Simulation summary

Crystal  Space group  System  Method  Result  experimental value
tetragonal ordered TiPtCuIn0.5Al0.5  #115  -  DFT (LDA)  DOS within ~0.4 eV of EF 0.455 states/eV per atom  -
rhombohedral cadmium sulfide (CdS)  #160  -  SevenNet-0 (machine-learned potential)  average volume per atom 26 Å^3/atom  CdS (F-43m): volume 24.81 Å³/atom (diffraction)
tetragonal MgTiCu4In2  #123  -  DFT-HSE06  DOS within ~0.4 eV of EF 0.280 states/eV per atom  -
hexagonal Sc4InC2S  #187  Si dopant on an In site (SiIn), 1 out of 4  DFT-r2SCAN  DOS within ~0.4 eV of EF 0.266 states/eV per atom  -